At the DFT-PBE level, BaSrF2I2 (space group Imma) shows a maximum zone-centre vibrational frequency of the computational cell of 280.6 cm-1. Experiment gives KMgBi (P4/nmm) a band gap of 0.02 eV (single crystal, 5.2 K, scanning tunnelling spectroscopy). At the LAK level, intermetallic KMgBi (space group P4/nmm) shows a calculated electronic band gap of 0.64 eV. Experimentally, CsI (Pm-3m) has an electron affinity of 0.1 eV. According to DFT-r2SCAN, a (110)-oriented surface of NaCl-type caesium iodide (film 16.7 angstroms in thickness) has an electron affinity χ of 1.31 eV. According to DFT (LDA), a freestanding sheet of antimony(III) sulfide (Sb2S3) (space group Pnma) (1 monolayer) has an electron affinity χ of 4.56 eV.